Computed values

Formula & Space group & System & lab value & Method & Remark & Result \\
\hline
Fe2MnNi & P2/m & - & - & SevenNet-l3i5 (machine-learned potential) & - & volume 11.2 Å³ per atom \\
B2PSb & R3m & - & - & PBEsol & doubtful: the gap is so narrow that the bands may be inverted & electron effective mass 0.31 electron masses \\
Cr2PbGeI2 & - & freestanding sheet, +1% biaxial strain in its plane & - & PBE & doubtful & density of states within about 0.2 eV of the Fermi level 0.411 states/eV per atom; spin polarisation near the Fermi level 66.38 % \\
SnGe2SiO8 & Imm2 & - & - & PBE+D3(BJ) & doubtful: it includes the strain energy of another functional's geometry & formation energy -1.91 eV per atom \\
Co & Fm-3m & - & C12 160 GPa (298 K), C44 92 GPa (298 K), Poisson's ratio 0.337 (β (fcc), 298 K); Co (P63/mmc): longitudinal speed of sound 5.73 km/s (polycrystal), transverse speed of sound 3.04 km/s (polycrystal); Co (cubic close-packed (fcc), nanocrystalline, Fm-3m): ordered moment 1.8 μB (film, 21.6 nm, for Co, 300 K, SQUID magnetometry) & PBEsol & - & elastic constant C12 192.4 GPa; elastic constant C44 162.1 GPa; largest spin moment on one atom 1.613 μB; Poisson's ratio (Hill average) 0.293; longitudinal speed of sound in a polycrystal 6.419 km/s; transverse speed of sound in a polycrystal 3.472 km/s \\
wurtzite GaP & - & +5.4% shear strain between [0001] and [11-20] & unstrained GaP (F-43m): electronic permittivity 9.1 (optical dielectric constant), refractive index 3.45 (300 K) & PBEsol & doubtful & mean electronic relative permittivity 10.47; long-wavelength refractive index (mean over directions) 3.236 \\
ZrNiGeSi & Pmn2_1 & - & - & PET-OMat-S (machine-learned potential) & - & shear modulus (Hill average) 32.82 GPa; Young's modulus (Hill average) 88.84 GPa \\
HfZrS4 & P2_1/m & - & - & PET-OMat-S (machine-learned potential) & - & lowest optical phonon at the zone centre (negative if imaginary) 57.01 cm⁻¹ \\
PdSi & P213 & - & - & PET-MAD-S 1.6 (machine-learned potential) & - & shear modulus (Hill average) 21.06 GPa; Young's modulus (Hill average) 60.31 GPa; elastic constant C11 171.1 GPa; elastic constant C12 136.1 GPa; elastic constant C44 23.85 GPa; Poisson's ratio (Hill average) 0.432 \\
Ta & Im-3m & - & shear modulus 69.2 GPa (bcc, polycrystal, 298 K), Young's modulus 186 GPa (wire), C11 260.2 GPa (bcc, 298 K), C12 161 GPa (single crystal, 300 K) & WC & - & density of states within about 0.2 eV of the Fermi level 1.321 states/eV per atom; mean Fermi velocity 6.074 10⁵ m/s; shear modulus (Hill average) 69.87 GPa; Young's modulus (Hill average) 188.5 GPa; elastic constant C11 285.6 GPa; elastic constant C12 168.7 GPa \\
stannite-type Cu2ZnGeSe4 & - & at 4 GPa & Cu2ZnGeSe4 (tetragonal) at ambient pressure: band gap 1.63 eV & revPBE & doubtful: the gap is so narrow that the bands may be crossed or inverted & calculated band gap 0.03 eV \\
Sr2TiNbO6 & P4/mmm & - & - & SevenNet-0 (machine-learned potential) & without LO-TO splitting & highest zone-center phonon 582 cm⁻¹ \\
Ni8As6BiSb & Fmm2 & +3% uniaxial strain along [001], other dimensions held & - & PBE & - & mean distance to the nearest neighbour 2.479 Å; shortest distance from Sb to its first shell of neighbours 2.578 Å; longest distance from Sb to its first shell of neighbours 2.605 Å \\
TiAl & P-6m2 & +1% biaxial strain in the (0001) plane & - & PBE & - & lowest optical phonon at the zone centre (negative if imaginary) 181.2 cm⁻¹ \\
NaAl2NbO6 & P4mm & - & - & PBE & - & volume 12.8 Å³ per atom \\
HfPtSi & F-43m & - & HfPtSi (Pnma): volume 15.91 Å³/atom (diffraction) & MACE-MPA-0 (machine-learned potential) & - & volume 18.8 Å³ per atom \\